Simulation summary

LDA run on Ge₂Ga₂Te₅ [P3̄m1], ε_biax = +2% in the (0001) plane finished: volume = 26.2 Å³ per atom
GGA-PBE run on MgCaF₄ [Cmmm] finished: volume = 13.8 Å³ per atom
r²SCAN run on TaNbV2O10 [Pm], +2.4% biaxial strain in the (100) plane finished: volume = 13.3 Å³ per atom
PET-OMat-S (machine-learned potential) run on HgCd₅Te₆ [P3m1] finished: volume = 36.5 Å³ per atom
revPBE run on ordered Cd₀.₈Hg₀.₂Te [R3m], ε_biax = +0.8% in the (0001) plane finished: volume = 38.6 Å³ per atom
GGA-PBEsol run on Ru3Ir [Imm2], -0.8% biaxial strain in the (100) plane finished: volume = 13.3 Å³ per atom
LDA run on Cd₂MgS₃ [P6₃mc] finished: volume = 23.8 Å³ per atom
GGA-PBE run on WHfO₄ [Pc], ε_biax = -0.8% in the (010) plane finished: volume = 11.0 Å³ per atom
MACE-MPA-0 (machine-learned potential) run on Ti₂ZrHfO₈ [I4̄m2] finished: volume = 12.5 Å³ per atom
r²SCAN run on ZrSiS₄ [R3̄m] finished: volume = 17.8 Å³ per atom
GGA-PBE run on NaNbO₃ (sodium niobate) [Amm2], uniaxial strain ε = -1% along [010] finished: volume = 12.7 Å³ per atom [expt.: unstrained NaNbO3 (Pbcm): volume 11.88 Å³/atom (diffraction)]
MACE-MPA-0+D3(BJ) (machine-learned potential) run on 1T-HfS2 [P-3m1], -2% uniaxial strain along [1-100] finished: volume = 21.3 Å³ per atom
r²SCAN run on TiNbMo2 [Imm2], -1.6% uniaxial strain along [100] finished: volume = 16.2 Å³ per atom
AM05 run on PbHg₂P₂ [P4̄m2], under 6 GPa finished: volume = 21.0 Å³ per atom
GFN1-xTB (tight binding) run on CaF2-type nickel disilicide, uniaxial strain ε = +2% along [111] finished: volume = 15.0 Å³ per atom [expt.: unstrained NiSi2 (Fm-3m): volume 13.17 Å³/atom (diffraction)]
GGA-PBEsol run on In₂SrAs₂ [P6₃/mmc], uniaxial strain ε = -1.2% along [112̄0] finished: volume = 27.8 Å³ per atom